Q: What does PBEsol ΔSCF on r2SCAN+rVV10 geometries give for a C atom (bonded to 3 H and Si; one of 6 alike) of intact adsorbed SiMe3(NHSiMe3) on bare α-Al2O3(0001) (coverage 0.73 per nm²) (remark: its lab check passed, but had no case like this)?
A: The binding energy Eb of the carbon 1s level with respect to the vacuum level of the surface without adsorbates (calibrated to one measured line) is 289.29 eV.

Task: estimate the PBE0-D3(BJ)//ωB97X-D3(BJ) result for the fragmentation of an isolated SiF(NH2)3 molecule into SiF(NH2)2⁻ and NH2 upon electron attachment (remark: not checked against measurements).
Answer: minimum energy thermochemically required for the reaction at 0 K 3.70 eV

Q: What does r2SCAN+rVV10 give for tetragonal (P42/nmc) HfO2 with La on 6.25% of the cation sites and F on 3.12% of the anion sites (stress-free, one quasi-random Hf30La2O62F2 cell)?
A: The Bader charge of La (average) is 2.15 e, the Bader charge of Hf (average) is 2.74 e, the Bader charge of O (average) is -1.37 e and the Bader charge of F (average) is -0.81 e.

Task: estimate the ωB97M-V//ωB97X-D3(BJ) result for the gas-phase electron-impact dissociative ionization SrH + e⁻ → Sr⁺ + H + 2e⁻ (remark: not checked against measurements).
Answer: minimum energy thermochemically required for the reaction at 0 K 7.41 eV

Q: What does LAK on r2SCAN geometries give for an O atom (bonded to 4 In; to 4 In and 1 Zn without the defect; 2.63 Å from the defect) at an O vacancy holding two H (charge 0; as two H on metals; the missing O was bonded to 2 In and 1 Ga; nearest metals Ga at 1.9 Å, In at 2.0 Å, In at 2.5 Å, Zn at 3.1 Å and Ga at 3.4 Å) in a-InGaZnO4 model prepared by cooling at 3 K/ps (remark: such values missed their lab check; a learned potential made the glass)?
A: The ¹⁷O QCC (C_Q) is 2.84 MHz.

Task: estimate the ωB97X-D3(BJ) result for the reactant complex of the gas-phase ligand exchange Al(CH3CH(CH3)O)(CH3)2 + AlCl3 → Al(CH3CH(CH3)O)(CH3)Cl + Al(CH3)Cl2 (singlet state).
Answer: distance between the Al and C atoms that become bonded in the reaction 4.07 Å and bond order (Mayer) of the Al–C bond formed on going from reactants to products 0.00

Q: What does HSE06 give for STHs (O-O peroxide defect, q = +2) in a-In-Zn-O (In/Zn = 1/5) (avg. of sites at the VB top, EF at the CB bottom, vs. perfect film) (remark: a learned potential made the glass; not checked against measurements, and a related check on crystals missed)?
A: The formation energy in charge state +2 is 2.80 eV.

Task: estimate the LDA result for rock salt Al0.75Sc0.25N with Mg on 12.5% of the cation sites and compensating vacancies on 4.17% of the N sites (stress-free, one quasi-random Al30Sc12Mg6N46 cell) (remark: the same calculation in r2SCAN+rVV10 missed its lab check).
Answer: E − Ewz -41.6 meV per formula unit

Task: estimate the rev-vdW-DF2 result for the reaction cyclo[C(CH2CH3)CH2CH2CH2CH]* → cyclo[C(CH2CH3)CH2CH2CHCH]* + H* on Ni/Si-terminated NiSi(010) (axes b < a < c) (remark: this method missed its lab check).
Answer: intrinsic activation energy of the surface step, from the adsorbed reactant 1.26 eV and apparent activation energy relative to the gas-phase reactant -0.66 eV

Q: What does scalar-relativistic MP2 give for a free pair of neutral arsenic and ruthenium atoms (lowest unrestricted SCF solution located) (remark: unlike r2SCAN's)?
A: The twice the total spin projection (2S_z) at 0.8 Å is 1, the twice the total spin projection (2S_z) at 1 Å is 1 and the twice the total spin projection (2S_z) at 2 Å is 1.

Q: What does transition-state theory on r2SCAN+rVV10 give for the reaction O-H* + Ru(EtCp)(NC4H4) → O-Ru(EtCp)* + pyrrole (Ru(EtCp)(NC4H4) = (ethylcyclopentadienyl)(pyrrolyl)ruthenium) at a full inhibitor layer of bis(dimethylamino)dimethylsilane (bound by SiMe2(NMe2)2 + H* → SiC4H12N* + C2H7N; 0.7 per nm²) on methylated amorphous SiO2 (a model of SiOCH), with 2.8 Si-CH3 and 1.4 OH per nm² (1.45 nm² cell, gas at 10 Pa) (remark: not checked against measurements; from a constrained structure, not a true saddle; one patch of a glass that a learned potential made; the slab may have a lower form; the true top may be higher; with estimated vibrations)?
A: The Arrhenius activation energy for reaction from the adsorbed state (250 °C) is 1.20 eV, the log10 of the pre-exponential factor for the reaction from the adsorbed state in s⁻¹ at 250 °C is 11.8, the log10 of the rate constant from the adsorbed state in s⁻¹ at 250 °C is 0.2, the log10(k_−1/s⁻¹) for the reverse step at 250 °C is 12.3 and the log10 of the reactive uptake coefficient at 250 °C is -14.0.

Q: What does rev-vdW-DF2//r2SCAN+rVV10 give for SiH2Cl2 on C(100)-(2×1):H with one H per dimer carbon (non-dissociative adsorption, θ = 0.99 nm⁻²) (remark: not checked against measurements)?
A: The adsorption energy, negative when adsorption is favourable is -0.27 eV.

Task: estimate the r2SCAN result for the fluorine–oxygen-vacancy complex in the vicinity of the Si(001)–HfO2 interface (0.3 Å into the amorphous HfO2 from interface 1, the upper (001) face of Si against HfO2) (remark: one site in one model; the defect moves or rebonds away from this site; a nearby site is lower; not checked against measurements).
Answer: energy change on passivation, with atoms exchanged with F2 molecules and the Fermi level at the centre of the silicon band gap (negative if energy is released) -4.67 eV and energy change on passivation by HF, giving off 1/2 H2, with the Fermi level at the centre of the silicon band gap (negative if energy is released) -1.85 eV

Q: What does optB88-vdW//rev-vdW-DF2 give for the conversion of adsorbed CH2CHC and adsorbed oxygen into adsorbed CHCHC and adsorbed OH on Co(0001) (remark: not checked against measurements)?
A: The reaction energy for separately adsorbed reactants and products is 0.28 eV.

When LiPdAl2 (Fm-3m) is measured, a = 6.046 Å (diffraction).
Q: What does r2SCAN give for LiPdAl2 in #225?
A: The length of lattice vector a is 6.064 Å.

Task: estimate the PBE0-D3(BJ)//ωB97X-D3(BJ) result for the gas-phase dissociative ionization e⁻ + MoCl(CO)3 → MoCl(CO)2⁺ + CO + 2 e⁻ (remark: not checked against measurements; a ground state's spin is unsure).
Answer: minimum energy thermochemically required for the reaction at 0 K 9.91 eV

Task: estimate the RPBE//rev-vdW-DF2 result for the BN(C(CH3)(NCH3))(CH3) surface species on ruthenium (10-15) (remark: the same calculation in rev-vdW-DF2 missed its lab check).
Answer: formation energy (gas-phase reference states: BH3, NH3, CH4, H2) 2.26 eV

Q: What does LAK on r2SCAN geometries give for an O atom (bonded to 4 Zn; 3.66 Å from the defect) at an O vacancy holding one H (charge -1; as H on metal; the missing O was bonded to 4 Zn; nearest metals Zn at 1.4 Å, Zn at 1.6 Å, Zn at 1.8 Å, Zn at 2.2 Å and Zn at 3.6 Å) in amorphous Ga-Zn-O with Ga:Zn = 1:5 (remark: such values missed their lab check; a learned potential made the glass; metals trap two of the electrons, and in HSE06 such forms are almost never as stable as charge +1)?
A: The ¹⁷O QCC (C_Q) is -2.90 MHz.

Q: What does optB88-vdW//rev-vdW-DF2 give for Mo(N(CH3)2) adsorbed on Si-terminated hexagonal MoSi2(10-11) (remark: the same calculation in rev-vdW-DF2 missed its lab check)?
A: The formation energy ΔEf with respect to solid molybdenum and gaseous CH4, NH3 and H2 is 1.33 eV.

Task: estimate the ωB97M-V//ωB97X-D3(BJ) result for the gas-phase dissociation CF3O⁺ (much stretched) → COF2 + F⁺ (parent molecule: trifluoromethoxy radical) (remark: not checked against measurements; DFT may falsely share the charge between the ion's pieces).
Answer: dissociation energy D_0 5.74 eV

Task: estimate the ωB97M-V//PBE0-D3(BJ) result for the gas-phase reaction Hf(NEtMe)4 → Hf(NHMe)(NEtMe)3 + C2H4 (remark: not checked against measurements).
Answer: HTS − H_reactants at 298 K, single step 273.7 kJ mol⁻¹, Gibbs free energy of activation at 298 K and 1 bar (one step) 278 kJ mol⁻¹, Gibbs free energy of activation at 500 K and 1 bar (one step) 279 kJ mol⁻¹ and Gibbs free energy of activation at 700 K and 1 bar (one step) 281 kJ mol⁻¹

Task: estimate the optB88-vdW//rev-vdW-DF2 result for CC(O)CO* on Mo(111) (remark: the same calculation in rev-vdW-DF2 missed its lab check).
Answer: ΔE_form with CH4, H2O and H2 gases as the energy reference 2.72 eV

Q: What does r2SCAN + T-matrix and Boltzmann transport give for the point defect Fe_i in aluminium nitride (neutral charge state, spin moment 2 μB, defect density 1×10²⁰ cm⁻³) (remark: this method missed its lab check; leaves out scattering by the defect's spin or reorientation)?
A: The mean phonon-defect scattering rate at 2 THz (force-constant perturbation only) is 0.32 ns⁻¹, the mean phonon-defect scattering rate at 3 THz (force-constant perturbation only) is 1.9 ns⁻¹, the mean phonon-defect scattering rate at 4 THz (force-constant perturbation only) is 7.6 ns⁻¹, the mean phonon-defect scattering rate at 6 THz (force-constant perturbation only) is 69 ns⁻¹, the mean phonon-defect scattering rate at 8 THz (force-constant perturbation only) is 110 ns⁻¹ and the mean phonon-defect scattering rate at 12 THz (force-constant perturbation only) is 120 ns⁻¹.

Task: estimate the r2SCAN result for an O atom (of a hydroxyl; neighbours Ga at 1.85 Å (which has 4 O), In at 2.11 Å (5 O); H at 1.020 Å; 1.02 Å from the defect) at interstitial H (charge +1; as a hydroxyl; nearest metals In at 2.4 Å, Ga at 2.5 Å, Ga at 2.6 Å, Ga at 2.8 Å and Ga at 3.0 Å) in non-crystalline In–Ga–Zn oxide with [In]:[Ga]:[Zn] = 1:4:1 (remark: not checked against measurements; a learned potential made the glass; without the cell's charged background, about 0.2 eV higher per unit of positive charge; with the core hole its sign may differ).
Answer: initial-state O 1s binding energy relative to the average for oxygen in the defect-free film 0.66 eV and initial-state ΔBE(O 1s) vs. the same atom without the defect 1.42 eV

Task: estimate the ωB97X-D3(BJ) (ωB97X-V for some structures) result for the gas-phase reaction of NiCl2 with NH3 giving the oxidative-addition product NiH(NH2)Cl2 (remark: spin-contaminated; a species has a lower, rearranged form).
Answer: reaction entropy ΔSr (298 K, 1 bar) -130.0 J/(mol K) and zero-point energy correction to the reaction enthalpy -5.7 kJ mol⁻¹

Q: What does ωB97M-V/SMD//B3LYP-D4 with no outer waters give for [Ta(O2)2(OH)3]²⁻ in aqueous solution (distorted pentagonal bipyramidal, singlet, ligand bound by 4 O; ligand, in any protonation state: peroxide)?
A: The ε_HOMO is -8.767 eV, the E(LUMO) (may correspond to a diffuse state) is 1.001 eV, the ΔG_solv (implicit solvent) is -904.9 kJ mol⁻¹ and the μ about the COM is 4.78 D.

Q: What does r2SCAN+rVV10 give for the reaction O-H* + Hf(OiPr)4 → O-Hf(OiPr)3* + iPrOH (Hf(OiPr)4 = tetraisopropoxohafnium) on Cu2O(100) with 5.6 bridging OH/nm² (model of native copper oxide) (1.43 nm² supercell) (remark: not checked against measurements)?
A: The reaction energy from the separated reactants to the adsorbed products is -1.96 eV, the reaction energy between isolated reactants and isolated products is -1.16 eV and the desorption energy of the gaseous by-product is 0.80 eV.

Task: estimate the HSE06 result for interstitial N next to interstitial O in 4H-SiC in P63mc (4H polytype, charge +2, spin 1/2, about Cs symmetry, nucleus: N with 2 C at 1.39 to 1.43 Å and 1 Si at 1.68 Å, part of the defect and with the most spin).
Answer: isotropic ¹⁴N hfcc 19.0 MHz, b(¹⁴N) in A∥ = a + 2b 20.9 MHz, e²Qq/h (¹⁴N) 2.61 MHz, asymmetry parameter of the electric-field-gradient (EFG) tensor 0.25, Voronoi atomic spin population ρ 0.353 electrons and s-orbital spin population in the atom's PAW sphere 0.011 electrons

Q: What does ωB97X-D3(BJ) give for gaseous AlFCl2⁻ (doublet, anion of: dichlorofluoroaluminium)?
A: The Al Hirshfeld charge is 0.13 e, the F Hirshfeld charge is -0.38 e, the Hirshfeld net atomic charge on each chlorine is -0.38 e, the Al Hirshfeld spin population is 0.79, the F Hirshfeld spin population is 0.05 and the Hirshfeld atomic spin population of each Cl is 0.08.

Q: What does PBE0-D3(BJ)//ωB97X-D3(BJ) give for the gas-phase dissociative ionization e⁻ + InMe(OH) → InMe + OH⁺ + 2 e⁻ (remark: not checked against measurements)?
A: The minimum energy thermochemically required for the reaction at 0 K is 15.38 eV.

Q: What does PBE0-D3(BJ)//ωB97X-D3(BJ) give for the gas-phase dissociation TeOF4 → TeOF3 + F (remark: not checked against measurements)?
A: The bond dissociation energy at 0 K is 2.95 eV.

Q: What does LAK + Landauer transport give for the θ-CuAl2(110)/F (3.3 nm⁻²)/θ-CuAl2(110) junction with Al termination below and Al2 termination above (bottom-to-top order, close-packed directions parallel) (remark: the same calculation in r2SCAN missed its lab check on sharp joins of pure metals; an idealized interface)?
A: The areal resistance is 0.342 fΩ m², the average electron reflection coefficient is 23.2 % and the Landauer conductance divided by cross-sectional area is 0.6765 ×10¹⁵ S/m².